- Pt2Si3 (space group No. 194), (0001) facet, 12.1 Å film: revPBE+SOC mean density of states in a window of roughly ±0.2 eV centred on E_F 0.311 states/eV per atom
- GaAl4As4Sb (space group R3m), neutral Ga interstitial, 40-atom cell, from the pure elements: r2SCAN+D3(BJ) formation energy 2.6 eV
- ScAl4GaN6 (space group No. 8): PET-OMAD-S (machine-learned potential) cell volume per atom 9 Å^3/atom
- Sc3B5As4P4 (space group No. 6): r²SCAN mean density of states in a window of roughly ±0.4 eV centred on E_F 0.285 states/eV per atom
- HfZr3Se2S6 (space group No. 5): GFN1-xTB (tight binding) cell volume per atom 24 Å^3/atom
- Ga4AlAs4Sb (space group No. 44), (100) facet, 8.3 Å film: GGA-PBE E_vac − E_VBM 4.7 eV
- wurtzite CdTe (space group P63mc), (10-10) surface, 11.9 Å film: HSE06@PBE electron affinity (EA) 3.7 eV [experimental value: CdTe (F-43m): electron affinity 4.28 eV (p-type)]
- Li4Zn4As3P (space group No. 215): GGA-PBEsol unit-cell parameter a 5.826 Å
- CdHg2Te3 (space group No. 44), (010) facet, 20.7 Å film: GGA-PBEsol E_vac − E_VBM 5.0 eV
- PbS (space group No. 186), (11-20) facet, 8.2 Å film: GGA-PBE electron affinity (EA) 3.5 eV [experimental value: PbS (Fm-3m): electron affinity 4.6 eV (300 K)]
- black As, two-dimensional crystal, 1 layer: r2SCAN+D3(BJ) E_vac − E_VBM 4.9 eV
- ZrGeSi (space group F222), (110) surface, 6.6 Å film: GGA-PBEsol electron work function 3.9 eV
- MgZnO2 (space group P3m1), (11-20) surface, 8.2 Å film: LDA E_vac − E_VBM 6.0 eV
- InAl2P2As (space group No. 156), O replacing P (O_P) (next to 1 Al and 3 In), 1 in 8: PW91 (remark: doubtful: it includes the strain energy of another functional's geometry) substitution energy E_sub -1.7 eV
- Li2MnF4 (space group No. 65), neutral Mn vacancy (V_Mn), 28-atom cell: GGA-PBEsol mean outward NN displacement Δr around the defect 0.232 Å, largest host-atom relaxation distance 0.329 Å
- In2GaAs3 (space group No. 156), neutral Ga-on-In antisite (Ga_In) (site 2 of 2), 24-atom cell, from the pure elements: r²SCAN (remark: doubtful: it includes the strain energy of another functional's geometry) formation energy -0.1 eV
- HfNbW4Zr2Si8 (space group No. 6): r2SCAN+SOC (remark: doubtful: it includes the strain energy of another functional's geometry) formation energy -0.3 eV atom⁻¹
- rock-salt ScP (space group No. 225): vdW-DF-cx (remark: doubtful: it includes the strain energy of another functional's geometry) formation energy -1.6 eV atom⁻¹ [experimental value: formation enthalpy -343 kJ/mol (298 K, Knudsen effusion at 1767-2209 K)]
- CsBrF (space group No. 139), (110) facet, 12.1 Å film: LDA (remark: doubtful: it includes the strain energy of another functional's geometry) surface energy 0.2 J m⁻²
- NbWCo4 (space group F-43m), neutral W-on-Co antisite, 24-atom cell: GGA-PBEsol mean outward NN displacement Δr around the defect 0.034 Å, largest host-atom relaxation distance 0.104 Å
- 1T-TaS2 (space group P-3m1): PBE+D3(BJ) mean density of states in a window of roughly ±0.2 eV centred on E_F 0.468 states/eV per atom, average electron speed at the Fermi level 5.561 10⁵ m/s
- In5P3Sb2 (space group R3m), (11-20) surface, 8.7 Å film: PBE+D3(BJ) (remark: doubtful: it includes the strain energy of another functional's geometry) surface energy 0.6 J m⁻²
- CsZr2As2 (space group I4/mmm), (100) surface, 6.8 Å film: GGA-PBE electron work function 2.9 eV
- Si2GeO6 (space group No. 5): PBE+D3 (remark: doubtful: it includes the strain energy of another functional's geometry) E_mix (ref. SiO2 and GeO2, both P3221) 10.75 meV per atom
- Li4Cd2SnPd (space group No. 123): LDA (remark: doubtful: it includes the strain energy of another functional's geometry) E_mix (ref. Li2CdPd and Li2CdSn, both Fm-3m) 20.70 meV per atom
- Rh2Cu (space group No. 140), (101) facet, 9.1 Å film: GGA-PBE magnetic moment per atom 0.1 Bohr magnetons per atom
- Zr3Se4Te2 (space group No. 156), neutral F interstitial (F_i), 36-atom cell: r²SCAN mean density of states in a window of roughly ±0.4 eV centred on E_F 0.155 states/eV per atom
- TaPtSe4 (space group No. 164): rev-vdW-DF2 mean density of states in a window of roughly ±0.4 eV centred on E_F 0.343 states/eV per atom
- clausthalite (PbSe), (110) facet, 4.4 Å film: LDA electron affinity (EA) 3.5 eV [experimental value: PbSe (Fm-3m): electron affinity 4.2 eV]
- hexagonal-diamond Ge (space group No. 194), (11-20) facet, 6.1 Å film, hydrogen-capped: GGA-PBE E_vac − E_VBM 5.0 eV
- Cd2Hg3Se2Te3 (space group No. 8), Sb replacing Se (Sb_Se) (next to 3 Cd and 1 Hg), 1 in 6: r²SCAN unit-cell parameter a 15.10 Å, length of lattice vector b 4.549 Å, c lattice constant 11.09 Å, doped-site bond distance d_avg, averaged over the 4 nearest neighbours 2.744 Å, volume change per atom 0.860 %
- Ga3P2As (space group No. 156): GGA-PBEsol cell volume per atom 21 Å^3/atom